With HSE06, we obtain for a Si(Ga) center (site 7 of 7) in Ga7P3As3Sb (Imm2, No. 44) (1 in 14) (remark: doubtful) a calculated largest spacing between adjacent energy levels near the Fermi level of 0.821 eV.
Measurements on Cu2ZnGeS4 (Pmn21) find a band gap of 2.07 eV (10 K, polarized absorption). With GW (G0W0@HSE06), we obtain for wurtzite-stannite Cu2ZnGeS4 (Pmn21) a calculated largest spacing between adjacent energy levels near the Fermi level of 1.762 eV and a calculated energy gap between occupied and unoccupied states of 1.762 eV.
As measured, Hg2TeBr3 (P21/c) has a band gap of 2.03 eV (optical absorption edge). With TM, we obtain for Hg2TeBr3 (P2_1/c, No. 14) a calculated largest spacing between adjacent energy levels near the Fermi level of 1.988 eV and a calculated energy gap between occupied and unoccupied states of 1.988 eV.
Calculations on AuI (Cmcm) with PBEsol+D3(BJ) yield a calculated largest spacing between adjacent energy levels near the Fermi level of 1.443 eV and a calculated energy gap between occupied and unoccupied states of 1.443 eV.
With evGW0@r2SCAN, we obtain for a Ti(Sc) center in AlScY2O6 (R-3, No. 148) (1 in 4) a calculated largest spacing between adjacent energy levels near the Fermi level of 3.615 eV and a calculated energy gap between occupied and unoccupied states of 3.063 eV.
As measured, undoped CuInS2 (chalcopyrite, I-42d) has a band gap of 1.53 eV (single crystal, 300 K, spectroscopic ellipsometry). Calculations on an As(S) center in roquesite (copper indium sulfide) (1 in 16) with HSE06 yield a calculated largest spacing between adjacent energy levels near the Fermi level of 0.842 eV and a calculated energy gap between occupied and unoccupied states of 0.000 eV.
With HSE06, we obtain for a neutral F(i) center in CoCdC2O6 (R-3, No. 148) (40-atom cell) (remark: doubtful) a calculated largest spacing between adjacent energy levels near the Fermi level of 3.062 eV.
Calculations on Ga2PSb (P1, No. 1) with r2SCAN yield a calculated largest spacing between adjacent energy levels near the Fermi level of 0.440 eV and a calculated energy gap between occupied and unoccupied states of 0.440 eV.
With PBEsol, we obtain for a neutral V(O) center (5-fold site) in Ca6GeO8 (Fm-3m, No. 225) (30-atom cell) a calculated largest spacing between adjacent energy levels near the Fermi level of 2.083 eV and a calculated energy gap between occupied and unoccupied states of 2.083 eV.
Calculations on a P(S) center in KN2O2SF5 (P2_1/m, No. 11) (1 in 4) with evGW0@r2SCAN (remark: doubtful) yield a calculated largest spacing between adjacent energy levels near the Fermi level of 4.524 eV.
With PBEsol, we obtain for ZnCdSi2P4 (I-4, No. 82) a calculated largest spacing between adjacent energy levels near the Fermi level of 1.360 eV and a calculated energy gap between occupied and unoccupied states of 1.360 eV.
With HSE06, we obtain for Al3Ga2P4As (Imm2, No. 44) a calculated largest spacing between adjacent energy levels near the Fermi level of 2.195 eV and a calculated energy gap between occupied and unoccupied states of 2.195 eV.
Calculations on AlScMgO4 (Imma, No. 74) with HSE06 yield a calculated largest spacing between adjacent energy levels near the Fermi level of 5.540 eV and a calculated energy gap between occupied and unoccupied states of 5.540 eV.
Experiment gives ZnGeN2 (orthorhombic, Pna21) a band gap of 3.3 eV. With r2SCAN0, we obtain for chalcopyrite zinc germanium nitride a calculated largest spacing between adjacent energy levels near the Fermi level of 3.944 eV and a calculated energy gap between occupied and unoccupied states of 3.944 eV.
Calculations on SnFeLaSrO6 (Pc, No. 7) with HSE06 (remark: not the ground state) yield a calculated largest spacing between adjacent energy levels near the Fermi level of 3.265 eV, a calculated energy gap between occupied and unoccupied states of 3.265 eV and a largest on-site spin moment of 4.178 μ_B.
Experimentally, undoped Ga2SeTe2 (defect zincblende, vacancies without long-range order, F-43m) has a band gap of 1.27 eV (optical transmission and reflectance). Calculations on As substituting for Se in Ga2SeTe2 (Cc) (1 in 6) with TM (remark: doubtful) yield a calculated largest spacing between adjacent energy levels near the Fermi level of 0.506 eV.